Calculations on Zn2SnSiO6 in R3, No. 146 (ε_biax = +2.4% in the (0001) plane) with GW (G0W0 from PBEsol) yield a calculated E_gap of 3.66 eV.
With GGA-PBEsol, we obtain for ordered W0.5Mo0.5O3 in Cmmm, No. 65 (remark: doubtful: the gap is so narrow that the bands may be inverted) an electron effective mass of 0.22 m₀.
Calculations on brookite TiO2 in Pbca (-1.5% biaxial strain in the (001) plane) with GFN1-xTB (tight binding) yield an energy relative to the unstrained structure of 3.795 meV atom⁻¹ and a ⟨σ∥⟩ (tension positive) of -4.257 GPa.
With GGA-PBEsol, we obtain for a sheet of Sn4N4Cl3Br (on the lattice of Ti4N4Cl3Br) a calculated minimum direct energy gap of 1.506 eV.
With MS2, we obtain for lanthanum yttrium aluminum oxide (LaYAl2O6) in P4/mmm, No. 123 an electron effective mass of 0.49 m₀.
Calculations on strontium hafnium zirconium oxide (Sr3HfZr2O9) in P4/mmm, No. 123 with CHGNet 0.3.0 (machine-learned potential) (remark: without LO-TO splitting) yield an ω_max(Γ) of 784 1/cm.
When CdSnO3 (perovskite) is measured, the band gap is 3.0 eV. With GW (G0W0 from PBEsol), we obtain for cadmium tin oxide (CdSnO3) in R32, No. 155 a calculated E_gap of 1.40 eV.
Calculations on WV3SeTe7 in Pm, No. 6 with rev-vdW-DF2 yield an average volume per atom of 23.9 Å3/atom.
With MACE-MPA-0 (machine-learned potential), we obtain for calcium cadmium phosphide (CaCd2P2) in P-3m1, No. 164 (-1.6% strain applied along the [11-20] axis) an energy relative to the unstrained structure of 1.579 meV atom⁻¹ and a uniaxial normal stress (compression negative) of -1.381 GPa.
Calculations on HfNb4C2N3 in R3m, No. 160 with GGA-PBE yield an enthalpy of formation of -1.01 eV atom⁻¹.
As measured, unstrained Te (P3121) has a volume of 33.99 Å³/atom (diffraction). Calculations on trigonal Te in P3_121, No. 152 (ε_biax = +2.4% in the (0001) plane) with PBE+D3(BJ) yield an average volume per atom of 33.0 Å3/atom.
With r²SCAN, we obtain for Cs2Sn2Cl3Br3 in Pmmm, No. 47 a hole effective mass mh* harmonically averaged over directions of 0.089 m₀.
Calculations on ordered Ga0.75Al0.25N in P3m1, No. 156 (+2% strain applied along the [0001] axis) with PET-OMat-S (machine-learned potential) yield an energy relative to the unstrained structure of 4.655 meV atom⁻¹ and a uniaxial normal stress (compression negative) of 6.591 GPa.
Experimentally, Pb2SiO4 (phase not stated) has a formation enthalpy of -312.7 kcal/mol (298 K). Calculations on Pb2SiO4 in I4/mmm, No. 139 with SevenNet-l3i5 (machine-learned potential) yield an enthalpy of formation of -1.64 eV atom⁻¹.
With LDA, we obtain for WC-type VN in P-6m2, No. 187 (ε = +3% along [1-100], all other strain components zero) a density of states within about 0.2 eV of the Fermi energy of 0.177 states/eV per atom, an energy relative to the unstrained structure of 15.27 meV atom⁻¹ and a uniaxial normal stress (compression negative) of 19.26 GPa.
Calculations on In3GaTe2Se2 in P3m1 (-1% biaxial strain in the (0001) plane) with PBE+D3(BJ) yield an electron effective mass of 0.07 m₀.
In the lab, Si0.5Ge0.5 (diamond-type random alloy, Fd-3m) shows a highest zone-centre phonon of 490 cm⁻¹ (film, 300 K, Raman scattering). Calculations on SiGe in R-3m (+2% uniaxial strain along [11-20], other dimensions held) with GGA-PBE (remark: without LO-TO splitting) yield an ω_max(Γ) of 453 1/cm.
Calculations on Pt2Re2Se7Te in Pm with PBE+D3(BJ) yield an enthalpy of formation of 0.00 eV atom⁻¹.
Calculations on cobalt nickel silicide (Co2NiSi6) in P-3m1, No. 164 with GGA-PBE yield a density of states within about 0.2 eV of the Fermi energy of 0.228 states/eV per atom.
With r²SCAN+rVV10, we obtain for ordered TaAs0.5P0.5 in Imm2, No. 44 (ε = +1% along [010], all other strain components zero) a density of states within about 0.2 eV of the Fermi energy of 0.131 states/eV per atom.
With MACE-MPA-0+D3(BJ) (machine-learned potential), we obtain for Sc2TaNbO8 in I-4 (remark: without LO-TO splitting) an ω_max(Γ) of 777 1/cm.
Calculations on Zr4HfC2N3 in I4/mmm, No. 139 with r²SCAN yield a crystal density of 8.195 g cm⁻³, an average distance from each atom to its closest neighbor of 2.303 angstrom, a unit-cell edge length a of 3.270 angstrom, a cell parameter along the c axis of 23.10 angstrom and a ⟨dNN⟩ (Hf site, 6-fold coordination) of 2.306 angstrom.
With GGA-PBE, we obtain for tantalum niobium oxide (TaNbO5) in P2_1/m, No. 11 (-4.5% biaxial (001) strain at constant perpendicular cell length) an electron effective mass of 0.39 m₀.
Calculations on zirconium aluminum boride (ZrAlB4) in Pmmm, No. 47 (ε_biax = +2% in the (001) plane) with LDA yield a density of states within about 0.2 eV of the Fermi energy of 0.171 states/eV per atom, an energy relative to the unstrained structure of 11.22 meV atom⁻¹ and a ⟨σ∥⟩ (tension positive) of 9.542 GPa.